With PBEsol+D3(BJ), we obtain for GeSi3O8(100) (Cmmm, No. 65) (9.1 Å film) a calculated band gap of 2.74 eV.
Calculations on a nanosheet of AlAgCl4 (C2/m, No. 12) (3 layers) with HSE06@PBE yield a calculated band gap of 4.56 eV.
With HSE06@PBE, we obtain for AlGa2Sb3 (I-4m2, No. 119) a calculated band gap of 0.95 eV.
Calculations on SbI3ClF7 (P1, No. 1) with PBEsol+D3 yield a calculated band gap of 1.54 eV.
Calculations on YLuO3 (P2/m, No. 10) with SCAN yield a calculated band gap of 4.55 eV.
With PBEsol, we obtain for a (110) film of CoFe (about 10 Å thick, with Mo for the outermost Fe) a calculated band gap of 0.00 eV.
With r2SCAN, we obtain for Co3Rh2Pt (P1, No. 1) a calculated band gap of 0.00 eV.
When ZnMgO2 (alloy, P63mc) is measured, the band gap is 4.5 eV (film). Calculations on ZnMgO2 (R-3m, No. 166) with PBE0@PBE yield a calculated band gap of 4.87 eV.
Experimentally, bulk SiC (4H, P63mc) has a band gap of 3.26 eV (300 K). With r2SCAN, we obtain for 4H-SiC(10-10) (8.0 Å film, hydrogen-capped) a calculated band gap of 3.15 eV.
Calculations on a nanosheet of SnPbO2 (P4/nmm, No. 129) (3 layers) with HSE06@PBE yield a calculated band gap of 1.50 eV.
Calculations on the (010) surface of Ga3AlP2As2 (Cm) (5.9 Å film) with HSE06@PBE yield a calculated band gap of 0.91 eV.
With PBE+D3(BJ), we obtain for BiSbSeTe2 (Cm, No. 8) (remark: doubtful: the gap is so narrow that the bands may be crossed or inverted) a calculated band gap of 0.14 eV.
With LDA, we obtain for NiMg3O4 (Pm-3m, No. 221) (remark: not the ground state) a calculated band gap of 0.00 eV.
Calculations on Al2In3PAs4 (Cm, No. 8) with r2SCAN yield a calculated band gap of 0.92 eV.
Calculations on TiWO4(100) (Pmma, No. 51) (5.9 Å film) with PBEsol yield a calculated band gap of 0.00 eV.
In experiments on bulk CdAg (Pm-3m), the band gap is 0 eV (metallic, no gap). Calculations on B2 CdAg(110) (11.7 Å film) with r2SCAN yield a calculated band gap of 0.00 eV.
With PBE, we obtain for CuLiO (I4/mmm, No. 139) a calculated band gap of 1.48 eV.
Calculations on a nanosheet of TaScS6 (Pm, No. 6) (1 layer) with LDA yield a calculated band gap of 0.00 eV.
With LDA, we obtain for NiCoFe2(110) (P4/mmm, No. 123) (5.1 Å film) a calculated band gap of 0.00 eV.
Calculations on 2H-LiNbS2 (P63/mmc) with HSE06@PBE yield a calculated band gap of 1.08 eV.
Calculations on the (10-10) surface of W2Ta (P-3m1) (3.9 Å film) with r2SCAN yield a calculated band gap of 0.00 eV.
As measured, bulk CdF2 (cubic fluorite, Fm-3m) has a band gap of 8.0 eV. With LDA, we obtain for fluorite CdF2(110) (Fm-3m, No. 225) (21.0 Å film) a calculated band gap of 2.54 eV.
With PBEsol, we obtain for Ni2PAsS2 (P21, No. 4) a calculated band gap of 0.00 eV.
Measurements on Zn2NCl (Pna21) find a band gap of 3.21 eV. With PBE+D3(BJ), we obtain for Zn2NCl (P3m1, No. 156) a calculated band gap of 0.00 eV.
Calculations on NbHf2N3(10-10) (P-3m1, No. 164) (5.5 Å film) with PBE yield a calculated band gap of 0.00 eV.
Calculations on Cu5Ni(010) (C2/m, No. 12) (15.1 Å film) with PW91 yield a calculated band gap of 0.00 eV.
Calculations on Ga2TlNaTe4 (I422, No. 97) with WC yield a calculated band gap of 0.77 eV.
Calculations on GeSi3 (C2/m, No. 12) with GW (G0W0@PBE) yield a calculated band gap of 0.93 eV.
In experiments on AlAs (F-43m), the band gap is 2.15 eV (zincblende, 300 K, indirect, excitonic gap, photoluminescence). Calculations on zinc-blende AlAs (F-43m, No. 216) with PBEsol yield a calculated band gap of 1.34 eV.
With HSE06@PBE, we obtain for Mg2TeS (P4/mmm, No. 123) a calculated band gap of 1.75 eV.
Calculations on the (100) surface of CdZn2S3 (I-4m2) (7.9 Å film) with LDA yield a calculated band gap of 2.22 eV.
In the lab, GaInP2 (phase not stated) shows a band gap of 1.83 eV (p-type). With HSE06@PBE, we obtain for GaInP2 (Pmn21, No. 31) a calculated band gap of 1.72 eV.